{"formula": "cubic Laves phase Co2Sc", "xc": "DFT (r2SCAN)", "remark": "without LO-TO splitting", "highest optical phonon frequency at Γ [cm⁻¹]": 321}
{"formula": "cubic LiI", "xc": "r²SCAN+D3", "remark": "without LO-TO splitting", "highest optical phonon frequency at Γ [cm⁻¹]": 146, "experiment": "LiI (Fm-3m): highest zone-centre phonon 144 cm⁻¹ (film, far-infrared transmission)"}
{"formula": "rhombohedral Bi6GeSe10", "sg": "R-3m, rhombohedral", "xc": "r²SCAN+rVV10", "remark": "has imaginary modes; without LO-TO splitting", "highest optical phonon frequency at Γ [cm⁻¹]": 185}
{"formula": "L12 Co3Ti", "xc": "DFT (r2SCAN)", "remark": "has imaginary modes; without LO-TO splitting", "highest optical phonon frequency at Γ [cm⁻¹]": 302}
{"formula": "Co21Sn2B6", "sg": "Fm-3m", "xc": "DFT (r2SCAN)", "remark": "without LO-TO splitting", "highest optical phonon frequency at Γ [cm⁻¹]": 566}